Computed values

## cubic Sn₆SiO₈ (#216), external pressure of 5 GPa
MACE-MPA-0 (machine-learned potential) results
remark: without LO-TO splitting
highest phonon wavenumber at q = 0 (without LO–TO splitting): 817 1/cm

## trigonal ordered PbSi₀.₂₅Ge₀.₇₅ (#156)
DFT-HSE06 results
remark: without LO-TO splitting
highest phonon wavenumber at q = 0 (without LO–TO splitting): 343 1/cm

## Pb4SSe2Te (R3m), at 6 GPa
DFT-PBEsol results
remark: without LO-TO splitting
highest phonon wavenumber at q = 0 (without LO–TO splitting): 220 1/cm

## monoclinic ordered In₀.₇₅Ga₀.₂₅P₀.₂₅Sb₀.₇₅ (#6), under +1.5% shear between [001] and [010]
DFT-r2SCAN results
remark: without LO-TO splitting
highest phonon wavenumber at q = 0 (without LO–TO splitting): 284 1/cm

## trigonal Al₂Hg₂MgBa (#164)
DFT-PBEsol results
remark: without LO-TO splitting
highest phonon wavenumber at q = 0 (without LO–TO splitting): 252 1/cm

## tetragonal CoIrW₂ (#139)
DFT-HSE06 results
remark: without LO-TO splitting
highest phonon wavenumber at q = 0 (without LO–TO splitting): 254 1/cm

## rhombohedral RhYF₆ (#148)
DFT-r2SCAN results
remark: without LO-TO splitting
highest phonon wavenumber at q = 0 (without LO–TO splitting): 608 1/cm

## cubic LuBa₂PO₆ (#225), biaxially strained by -0.8% in the (001) plane
HISS+SOC results
remark: without LO-TO splitting
highest phonon wavenumber at q = 0 (without LO–TO splitting): 824 1/cm

## InTa3B8 (P6/mmm)
PET-OMat-S (machine-learned potential) results
remark: without LO-TO splitting
highest phonon wavenumber at q = 0 (without LO–TO splitting): 811 1/cm

## orthorhombic Pd₃Na₂O₄ (#71), -1% [001] uniaxial strain
DFT-PBEsol results
remark: without LO-TO splitting
highest phonon wavenumber at q = 0 (without LO–TO splitting): 567 1/cm

## rhombohedral ordered AlP₀.₆Sb₀.₄ (#160), biaxially strained by -4.5% in the (101̄0) plane
DFT-PBEsol results
remark: without LO-TO splitting
highest phonon wavenumber at q = 0 (without LO–TO splitting): 464 1/cm

## Ag2CoSn (P63/mmc), on the lattice of Mg2CoSn
DFT-r2SCAN results
remark: doubtful; without LO-TO splitting
highest phonon wavenumber at q = 0 (without LO–TO splitting): 219 1/cm

## monoclinic HfPbO₃ (#11)
DFT-PBEsol results
remark: without LO-TO splitting
highest phonon wavenumber at q = 0 (without LO–TO splitting): 670 1/cm

## orthorhombic Ta₂HgO₆ (#44)
GAM results
remark: without LO-TO splitting
highest phonon wavenumber at q = 0 (without LO–TO splitting): 878 1/cm

## cubic MgS₂ (#205), biaxially strained by +2% in the (001) plane
DFT-r2SCAN results
remark: without LO-TO splitting
highest phonon wavenumber at q = 0 (without LO–TO splitting): 493 1/cm

## hexagonal ZrNa₂F₆ (#189)
PET-MAD-S 1.6 (machine-learned potential) results
remark: without LO-TO splitting
highest phonon wavenumber at q = 0 (without LO–TO splitting): 503 1/cm

## monoclinic InLu₇O₁₂ (#6)
SevenNet-0 (machine-learned potential) results
remark: without LO-TO splitting
highest phonon wavenumber at q = 0 (without LO–TO splitting): 607 1/cm

## orthorhombic PdFe₂ (#65)
HISS results
remark: doubtful: the run may have ended in a false, metastable or unconverged electronic or spin state; without LO-TO splitting
highest phonon wavenumber at q = 0 (without LO–TO splitting): 314 1/cm

## zincblende Si₀.₅Ge₀.₅ (#216), +0.75% [110] uniaxial strain
DFT-PBEsol results
remark: without LO-TO splitting
highest phonon wavenumber at q = 0 (without LO–TO splitting): 406 1/cm
measured: Si0.5Ge0.5 (diamond-type random alloy, Fd-3m): highest zone-centre phonon 490 cm⁻¹ (film, 300 K, Raman scattering)

## hexagonal YRbS₂ (#194), (101̄0) plane strained biaxially by +2.25%, remaining dimensions unchanged
DFT-PBEsol results
remark: without LO-TO splitting
highest phonon wavenumber at q = 0 (without LO–TO splitting): 296 1/cm

## Sc2O2Se (P-3m1), -1% uniaxial strain along [0001]
DFT-PBEsol results
remark: without LO-TO splitting
highest phonon wavenumber at q = 0 (without LO–TO splitting): 500 1/cm

## TaVNi6 (Cmmm), +1% uniaxial strain along [100]
DFT-PBEsol results
remark: without LO-TO splitting
highest phonon wavenumber at q = 0 (without LO–TO splitting): 280 1/cm

## hexagonal AuCaAs (#186)
DFT-PBEsol results
remark: without LO-TO splitting
highest phonon wavenumber at q = 0 (without LO–TO splitting): 224 1/cm

## orthorhombic Al₄ZnPdY₂ (#38)
DFT-PBEsol results
remark: without LO-TO splitting
highest phonon wavenumber at q = 0 (without LO–TO splitting): 359 1/cm